Calculated properties

r²SCAN predicts that WTeO6 (P3) (remark: doubtful: two programs disagree under PBEsol) has a direction-averaged hole mass m_h (harmonic mean) of 4.965 m0.

r²SCAN predicts that trigonal ordered In0.5Al0.5P0.5Sb0.5 (No. 156) (with the lattice vectors of InGaPSb) has a G_VRH of 32.43 GPa, a Hill-averaged Young's modulus of 83.11 GPa, an elastic constant C11 of 111.3 GPa, an elastic constant C12 of 44.01 GPa and an elastic constant C13 of 31.34 GPa.

GFN1-xTB (tight binding) predicts that orthorhombic PbGe2Si5 (No. 25) (+2.4% uniaxial strain parallel to [001]) has a strain energy of 2.059 meV per atom and a stress along the uniaxial loading direction (positive for tension) of 0.417 GPa.

PBEsol predicts that Co2IrNi3Ga2 (P-4m2) has a total magnetic moment per atom of 0.53 Bohr magnetons per atom.

HSE06 gives rhombohedral Ti2CoRuSi2 (No. 160) an atomic volume of 15.2 Å³ per atom.

WC predicts that cubic TaPt (No. 221) has an atomic volume of 16.7 Å³ per atom.

PBEsol gives Li6UO6 (R-3m) (+2% biaxial strain in the (0001) plane) a strain energy of 5.041 meV per atom and a mean in-plane stress σ_∥ (positive = tensile) of 3.462 GPa.

WC predicts that tetragonal KLaRu2O6 (No. 123) (remark: doubtful) has a maximum spin magnetic moment on a single atom of 0.000 μB.

SCAN+rVV10 predicts that hexagonal Co3Cu (No. 194) has an atomic volume of 10.7 Å³ per atom.

SevenNet-0 (machine-learned potential) gives trigonal Co2Ga3 (No. 164) an elastic constant C44 of 36.34 GPa, a VRH Poisson's ratio of 0.349, a speed of sound (longitudinal, polycrystalline) of 4.785 km/s, a polycrystalline transverse sound velocity of 2.303 km/s and a Debye temperature from elastic constants of 322.1 K.

r²SCAN gives orthorhombic Ti3C2N (No. 71) (at 9 GPa) an a-axis length of 3.009 Å, a b lattice parameter of 4.250 Å, a c-axis length of 9.039 Å, a volumetric mass density of 5.218 g/cm³, a mean NN distance of 2.123 Å and a shortest C–neighbor distance in the first coordination shell of 2.122 Å.

rVV10 predicts that monoclinic C30H18 (No. 14) (at 6 GPa) (remark: doubtful: the cell isn't fully relaxed) has a direction-averaged hole mass m_h (harmonic mean) of 0.782 m0.

SCAN predicts that Hf4BP3 (Pm-3m) (at 6 GPa) has a DOS near E_F (about ±0.2 eV) of 0.326 states/eV per atom.

r2SCAN-L gives rhombohedral ordered Cd0.875Hg0.125S0.875Se0.125 (No. 160) (remark: doubtful: it includes the strain energy of another functional's geometry) an enthalpy of formation of -0.70 eV/atom.

rVV10 predicts that MnCo2Ge (Fm-3m) (+2% biaxial strain in the (111) plane, other dimensions held) has a DOS near E_F (about ±0.2 eV) of 0.335 states/eV per atom, an average electron speed at the Fermi level of 4.883 10⁵ m/s, a spin polarisation near the Fermi level of 98.34 % and a maximum spin magnetic moment on a single atom of 2.988 μB. Experimentally, unstrained MnCo2Ge (L21, Fm-3m) has an ordered moment of 3.6 μB (for Mn).

HSE06 gives orthorhombic Au2ZnGeSe4 (No. 31) a computed electronic band gap of 1.32 eV.

PET-OMat-S (machine-learned potential) predicts that triclinic Cu3As2O8 (No. 2) (-2.25% uniaxial strain parallel to [100]) (remark: not the ground state) has a strain energy of 1.429 meV per atom and a stress along the uniaxial loading direction (positive for tension) of -1.533 GPa.

PBEsol gives monoclinic Ba3RuO6 (No. 12) an atomic volume of 16.2 Å³ per atom.

r2SCAN+D3(BJ) predicts that monoclinic C2H12Ga2N2 (No. 14) (strained +1.5% in shear between [001] and [010]) (remark: doubtful) has a direction-averaged hole mass m_h (harmonic mean) of 3.576 m0.

HSE06 gives orthorhombic Ca2CoCuO4 (No. 71) (Immm site ordering, fraction of unlike pairs = 100%) a DOS near E_F (about ±0.4 eV) of 0.067 states/eV per atom, a spin polarisation near the Fermi level of -96.24 % and a maximum spin magnetic moment on a single atom of 2.579 μB.

HSEsol gives trigonal HfSn2S6 (No. 162) a computed electronic band gap of 1.42 eV.

r²SCAN gives MnFe3Te4 (P-42m) a total magnetic moment per atom of 0.02 Bohr magnetons per atom.

LDA gives MnMoAs2 (Pmn21) (spins up-up-down-down) a maximum spin magnetic moment on a single atom of 1.863 μB and an energy relative to the solution from a ferromagnetic initial guess of 126.8 meV per Mn atom.

PET-OMAD-S+D3(BJ) (machine-learned potential) predicts that Cu4Cl2IBr (I-4) has an enthalpy of formation of -0.33 eV/atom.

HSE06 predicts that orthorhombic ordered Ga0.8Al0.2P0.4As0.6 (No. 44) ((010) biaxial strain, ε_∥ = +2.4%, ε_⊥ = 0) has an absorption edge at α = 10 μm⁻¹ of 2.632 eV, a reflectance R at λ = 589 nm of 31.22 %, a refractive index at 589 nm of 3.532, a refractive index at 193 nm of 1.786 and an extinction coefficient k at 193 nm of 2.848.

HSE06 predicts that monoclinic In4AlN3Sb2 (No. 8) has an atomic volume of 20.4 Å³ per atom.

HSEsol predicts that α-tungsten monocarbide (-2.4% uniaxial strain parallel to [1-100]) has an atomic volume of 10.0 Å³ per atom. In the lab, unstrained WC (P-6m2) shows a volume of 10.32 Å³/atom (diffraction).

GW (G0W0@PBE) predicts that monoclinic MgSn2Cl6 (No. 12) has a computed E_g (direct) of 4.943 eV.

rVV10 gives CdAt2 (R-3m) an enthalpy of formation of -0.60 eV/atom.

r²SCAN gives rutile tin(IV) oxide (ε_biax = -0.75% in the (100) plane) an effective mass of electrons of 0.22 m0. In experiments on unstrained SnO2 (P42/mnm), the electron mass is 0.3 m_e (density-of-states).

r2SCAN+D3(BJ) predicts that rhombohedral InSCl (No. 160) has an atomic volume of 27.5 Å³ per atom.

GFN1-xTB (tight binding) predicts that rhombohedral ordered AlP0.8Sb0.2 (No. 160) (+1.5% uniaxial strain parallel to [0001]) has an atomic volume of 22.2 Å³ per atom.